First-principles data

Within PBEsol, KCaSnNbO6 (F-43m) (remark: doubtful) is found to have an electron band mass of 1.54 m_e.
Within PBEsol, PbGdV2O5 (P4/mmm) (remark: doubtful) is found to have a theoretical bandgap energy of 0.0 eV.
Experiment gives unstrained ZnTe (F-43m) a band gap of 2.26 eV. Within r2SCANh, ZnTe (P63mc) (+1% uniaxial strain along [0001]) is found to have a theoretical E_g^dir of 2.461 eV.
InFeNiO₄ (R3m) was studied in MACE-MPA-0 (machine-learned potential), where its lowest zone-centre optic mode frequency (negative when imaginary) equals 92.54 cm⁻¹.
InYAl₂N₄ (Pm) was studied in PBEsol, where its theoretical E_g^dir equals 1.585 eV.
In the lab, CsCl (Pm-3m) shows a = 4.12 Å (CsCl type, from d-spacing of (100), powder X-ray diffraction) and a density of 3.97 g/cm³ (cubic). Within LDA, CsCl (cesium chloride) (Pm3̄m) is found to have a lattice constant a of 3.975 Å, a ρ of 4.451 g/cm³, an average distance from each atom to its closest neighbor of 3.443 Å, a distance from cesium to the closest atom in its first coordination shell of 3.443 Å and a distance from Cs to its farthest first-shell neighbor of 3.443 Å.
LiMgAs (P4/nmm) (in the unit cell of LiMgSb) was studied in HSE06+D3(BJ), where its theoretical bandgap energy equals 0.0 eV.
ZrSiO₄ (zirconium silicate) (P4̄m2) (in the unit cell of ZrTiO₄) was studied in PBEsol, where its electron band mass equals 0.26 m_e.
K2NiF4-type barium orthoplumbate was studied in PBEsol (remark: without LO-TO splitting), where its highest-frequency Γ mode without LO–TO splitting equals 557 cm⁻¹.
Ti₂CoCu (P4/mmm) was studied in EAM (force field) (remark: without LO-TO splitting), where its highest-frequency Γ mode without LO–TO splitting equals 268 cm⁻¹.
Within EAM (force field), Au₇Ag (Pmmm) is found to have a V/N of 17 Å^3/atom.
In the lab, KBSi2O6 (P212121) shows a = 4.704, b = 9.963, c = 10.435 Å (diffraction, on the paper's own axes). KBSi₂O₆ (P2₁2₁2₁) (pressure: 1.5 GPa) was studied in r2SCAN, where its lattice constant a equals 4.662 Å, its lattice parameter b equals 9.881 Å, its lattice parameter c equals 10.38 Å, its ρ equals 2.807 g/cm³, its average distance from each atom to its closest neighbor equals 1.643 Å and its distance from potassium to the closest atom in its first coordination shell equals 2.645 Å.